First-principles data

According to PBE+D3(BJ), an isolated sheet of monoclinic SnPtSe4 in C2/m (2-layer-thick film) has a cleavage energy of 0.43 J/m2.
According to PBEsol, rhombohedral PtPd4 in R-3m (remark: doubtful) has a density of states within about 0.4 eV of the Fermi level of 1.586 states/eV per atom.
At the LDA level, hexagonal barium disilicide (BaSi2) in P6/mmm shows a lattice constant a of 4.058 Å, a lattice constant c of 4.976 Å, a density of 4.527 g/cm³, a mean distance to the nearest neighbour of 2.701 Å and a shortest distance between two atoms of 2.343 Å. In the lab, BaSi2 (P6/mmm) shows a = 4.39, c = 4.83 Å (diffraction). In the lab, BaSi2 (orthorhombic BaSi2 type, Pnma) shows a density of 3.68 g/cm³.
At the PBEsol level, an isolated sheet of Cd2AsPSe6 (remark: doubtful) shows an ionization potential of 5.82 eV.
At the PBEsol level, the fct iron platinum (110) surface (9.5-Å-thick slab) (remark: doubtful: the k-mesh, or the interpolation on it, may be too coarse) shows a density of states within about 0.2 eV of the Fermi level of 0.855 states/eV per atom and a spin polarisation near the Fermi level of -51.05 %.
At the WC level, monoclinic ordered Hf0.5Zr0.5NbO4 in Pm (remark: doubtful) shows a density of states within about 0.4 eV of the Fermi level of 0.424 states/eV per atom.
At the PBEsol level, a (001)-oriented slab of scandium monosulfide (ScS) (~8 Å thick) shows a calculated band gap of 0.00 eV.
According to PBE0, half-Heusler TiNiSi has a calculated band gap of 1.72 eV.
According to optB86b-vdW, an isolated sheet of monoclinic BiSbTe3 in P21/m (2-layer-thick film) has an ionization potential of 4.96 eV.
According to SevenNet-0 (machine-learned potential), Rh2O3(II)-type indium oxide has a volume of 12.9 Å³/atom. Experimentally, In2O3 (R-3c) has a volume of 12.61 Å³/atom (diffraction).
According to r2SCAN+D3(BJ), a Bi-on-Sn substitution (next to 3 S and 3 Se) in trigonal TiSn2S3Se3 in P3m1 (x_Bi = 12.5%) has a density of states within about 0.4 eV of the Fermi level of 0.139 states/eV per atom.
At the PW91 level, the orthorhombic AgCuAl2 (110) surface in Pmmm (10.2-Å-thick slab) (remark: doubtful: it includes the strain energy of another functional's geometry) shows a surface energy of 0.80 J/m2.
According to HSE06@PBE, rhombohedral PbCdSeTe in R3m has a calculated band gap of 0.52 eV.
At the PBEsol level, the (110) surface of rock-salt HfN in Fm-3m (12.8 Å film) shows a density of states within about 0.2 eV of the Fermi level of 0.487 states/eV per atom.
According to PW91, a neutral Zr-on-Ta antisite defect in tetragonal ZrTaC2 in P4/mmm (supercell size: 32 atoms) has a density of states within about 0.4 eV of the Fermi level of 0.254 states/eV per atom.
According to PBEsol, the (001) surface of CoPt in Pmma (18.2 Å film) has a density of states within about 0.2 eV of the Fermi level of 1.115 states/eV per atom, a spin polarisation near the Fermi level of -62.81 % and a largest spin moment on one atom of 1.951 μB.